First-principles data

1. phenakite-type BeLi2F4: MS2 volume 10.7 Å³ per atom [lab value: volume 10.82 Å³/atom (diffraction)]
2. black orthorhombic PbCsI3: SCAN volume 48.2 Å³ per atom [lab value: volume 44.51 Å³/atom (295 K, diffraction)]
3. cubic BaTiO3 (Pm-3m): revPBE elastic constant C33 262 GPa, elastic constant C44 115 GPa, elastic constant C66 115 GPa [lab value: C44 119 GPa (cubic)]
4. tetragonal CsO2: HSE calculated band gap 2.27 eV
5. chalcopyrite GaCuSe2 (I-42d): SCAN elastic constant C33 96.1 GPa, elastic constant C44 43.9 GPa, elastic constant C66 45.8 GPa
6. BN (F-43m): GGA-PBEsol bulk modulus 386 GPa [lab value: bulk modulus 400 GPa (zinc blende, 300 K, adiabatic, derived from elastic constants)]
7. Cs3Nb2AsSe11 (Cc): r²SCAN+rVV10 cohesive energy 3.76 eV per atom
8. covellite CuS (P63/mmc): GGA-PBE volume 17.3 Å³ per atom [lab value: volume 16.97 Å³/atom (diffraction)]
9. FeB-type LaSi: rVV10 formation energy -0.66 eV per atom [lab value: formation enthalpy -130 kJ/mol (298 K)]
10. H4B2O4 (P21/c): r²SCAN+D4 formation energy -1.43 eV per atom [lab value: H4B2O4 (phase not stated): formation enthalpy -1410 kJ/mol (single crystal, 298.15 K, solution reaction calorimetry)]
11. ZrS3 (P21/m): vdW-DF2 volume 23.0 Å³ per atom
12. PbTl4Te3 (I4/mcm): r²SCAN cohesive energy 2.65 eV per atom